Simulation summary

trigonal Si₃C [P3m1, #156], neutral Si vacancy (site 8 of 9), 36-atom cell by r2SCAN => electronic density of states near the Fermi level (within about 0.4 eV) 0.140 states/eV per atom
TiTaSi4 [F222], Sc substituting for Ta, 16.7% Sc by r2SCAN => electronic density of states near the Fermi level (within about 0.4 eV) 0.260 states/eV per atom
NbSnS2Se2 [P2/m], N substituting for S, 1 in 8 by optB88-vdW => electronic density of states near the Fermi level (within about 0.4 eV) 0.292 states/eV per atom
monoclinic IrPtSi₂ [P2₁/m, #11], Sb incorporated on the Si sublattice (6-fold site), 1 in 16 by PW91 => electronic density of states near the Fermi level (within about 0.4 eV) 0.178 states/eV per atom
WC-type NbN, C incorporated on the N sublattice, under -0.5% of biaxial strain in the (0001) plane, 12.5% C by LDA (remark: doubtful) => electronic density of states near the Fermi level (within about 0.4 eV) 0.253 states/eV per atom
tetragonal Fe₂B [I4/mcm, #140] by revPBE => electronic density of states near the Fermi level (within about 0.4 eV) 0.800 states/eV per atom, near-EF spin polarization -10.40 %, highest spin moment of any atom 1.823 μ_B [observed: ordered moment 1.9 μB (tetragonal CuAl2-type, for Fe)]
hexagonal AlBNSb [P6̄m2, #187] by vdW-DF-cx (remark: doubtful) => electronic density of states near the Fermi level (within about 0.4 eV) 0.096 states/eV per atom
trigonal TaTi₃N₄ [P3̄m1, #164], neutral Ta on the Ti site (site 1 of 2), 32-atom cell by PBE => electronic density of states near the Fermi level (within about 0.4 eV) 0.588 states/eV per atom
Hf4N3 [I4/mmm] by AM05 => electronic density of states near the Fermi level (within about 0.4 eV) 0.444 states/eV per atom
hexagonal Be₅Zr [P6/mmm, #191] by PBE => electronic density of states near the Fermi level (within about 0.4 eV) 0.252 states/eV per atom, G_VRH 114.2 GPa, aggregate Young's modulus Y (VRH) 263.6 GPa, elastic stiffness coefficient c11 248.1 GPa, elastic stiffness coefficient c12 81.91 GPa, elastic stiffness coefficient c13 53.20 GPa
ZrTaSi2 [R-3m], neutral Zr vacancy, 28-atom cell by r2SCAN => electronic density of states near the Fermi level (within about 0.4 eV) 0.493 states/eV per atom
monoclinic Ta₃NbS₈ [C2/m, #12] by optB88-vdW => electronic density of states near the Fermi level (within about 0.4 eV) 0.456 states/eV per atom